DFT results

crystal & space group & system & functional & remark & result & measured \\
\hline
GaAlSb$_{2}$ & P$\bar{4}$m2, #115 & ordered P$\bar{4}$m2 structure with 22% unlike-atom pairs & DFT-HSE06 & - & mean atomic volume 29.1 Å³/atom & - \\
Ti$_{4}$ReCo & Cmmm, #65 & - & DFT-HSE06 & - & enthalpy of formation -0.21 eV per atom & - \\
calcium difluoride (CaF$_{2}$) & P6$_{3}$/mmc, #194 & at a pressure of 4 GPa & DFT-r2SCAN & - & calculated smallest direct gap 7.114 eV & CaF2 (Fm-3m) at ambient pressure: smallest direct gap 12.1 eV (far-UV reflectance) \\
MgSiB4 & Pmmm & - & DFT-HSE06 & - & near-Fermi-level density of states (DOS, window half-width ≈ 0.4 eV) 0.127 states/eV per atom & - \\
Ti$_{3}$Mo$_{2}$Al & P4/mmm, #123 & - & DFT-HSE06 & - & calculated VBM–CBM gap 0.00 eV & - \\
Li$_{2}$Ta$_{2}$SeS$_{3}$ & P3m1, #156 & - & MACE-MPA-0 (machine-learned potential) & - & mean atomic volume 16.5 Å³/atom & - \\
BaAgNaSe2 & Cmme & - & HSE12+SOC & - & conduction-band effective mass 0.19 mₑ & - \\
SnCd5Se3TeS2 & Cm & - & MACE-MPA-0 (machine-learned potential) & - & mean atomic volume 24.4 Å³/atom & - \\
rutile vanadium(IV) oxide & P4$_{2}$/mnm, #136 & -0.75% [110] uniaxial strain & DFT-r2SCAN & - & unit cell dimension a 4.527 Å; unit-cell parameter c 2.843 Å; mass density 4.727 g/cm³; nearest-neighbor distance averaged over all atoms 1.913 Å; minimum first-shell distance around O 1.910 Å; longest O–neighbour distance in the first coordination sphere 1.928 Å & unstrained VO2 (VO2 (R), rutile, P42/mnm): a = 4.53, c = 2.869 Å (polycrystal); unstrained VO2 (tetragonal, P42/mnm): density 4.65 g/cm³ (theoretical density) \\
K$_{2}$CdCl$_{4}$ & C2/m, #12 & - & SevenNet-0+D3(BJ) (machine-learned potential) & - & enthalpy of formation -1.79 eV per atom & - \\
Ti2Mo5Co & Pmmm & +3% uniaxial strain along [100], other dimensions held & DFT-PBEsol & - & calculated VBM–CBM gap 0.00 eV & - \\
Mg7ZnO8 & R-3m & - & MACE-MPA-0 (machine-learned potential) & - & mean atomic volume 9.7 Å³/atom & - \\
calcium indium sulfide (CaIn$_{2}$S$_{4}$) & I422, #97 & - & GW (G₀W₀@HSE06) & - & calculated smallest direct gap 3.782 eV & CaIn2S4 (Fd-3m): optical gap 2.03 eV (powder, direct, hydrothermal microspheres, UV-Vis DRS Tauc plot) \\
NbMo3S2Se6 & P3m1 & - & HLE17 & - & calculated VBM–CBM gap 0.00 eV & - \\
Zr$_{2}$MnHg & P4/mmm, #123 & at a pressure of 7.5 GPa & DFT-r2SCAN & - & calculated VBM–CBM gap 0.00 eV & - \\
In$_{4}$GaP$_{3}$As$_{2}$ & Imm2, #44 & (001) biaxial strain, ε = -1% & PET-OMat-S (machine-learned potential) & - & ΔE vs. the undeformed cell 1.360 meV per atom; average in-plane stress (tensile positive) -0.851 GPa & - \\
La2Ag3Pd & Pmm2 & on the lattice of La2Ag3Ni & DFT-PBEsol & - & calculated VBM–CBM gap 0.00 eV & - \\
AgCdCO$_{3}$H & P$\bar{6}$m2, #187 & - & DFT-PBEsol & - & lowest optical phonon frequency at Γ (imaginary shown as negative) -172.5 1/cm & - \\
Al2Si2O7 & Fd-3m & - & rigid-ion Morse (force field) & - & lowest optical phonon frequency at Γ (imaginary shown as negative) -164.5 1/cm & - \\
MoOs3 & Pmmn & +0.75% biaxial strain in the (100) plane & DFT-r2SCAN & - & longest Mo–neighbour distance in the first coordination sphere 2.795 Å; strain perpendicular to the (100) plane -0.471 % & - \\
Si$_{5}$GeC$_{4}$ & Imm2, #44 & +2% axial strain along [100] at fixed cross-section & DFT-PBEsol & - & near-Fermi-level density of states (DOS, window half-width ≈ 0.2 eV) 0.096 states/eV per atom; ΔE vs. the undeformed cell 3.224 meV per atom; uniaxial stress σ (positive in tension) 3.639 GPa & - \\
purple tungsten oxide (W$_{18}$O$_{49}$) & P2/m, #10 & +1.5% (001) biaxial strain, out-of-plane dimension fixed & DFT-HSE06 & doubtful: the cell isn't fully relaxed & near-Fermi-level density of states (DOS, window half-width ≈ 0.4 eV) 0.158 states/eV per atom; ΔE vs. the undeformed cell 10.41 meV per atom; average in-plane stress (tensile positive) 8.275 GPa & - \\
zirconium triselenide (ZrSe$_{3}$) & P2$_{1}$/m, #11 & +3% (001) biaxial strain, out-of-plane dimension fixed & r²SCAN-L & - & optical absorption threshold at 10 per micron 1.783 eV; reflectance (589 nm) 30.93 %; real refractive index (589 nm) 3.424; imaginary part of the refractive index at 589 nm 0.509; real refractive index (193 nm) 1.063; imaginary part of the refractive index at 193 nm 1.845 & - \\
TaNi$_{3}$AlGa & Pmma, #51 & - & DFT-r2SCAN & - & mean atomic volume 12.5 Å³/atom & - \\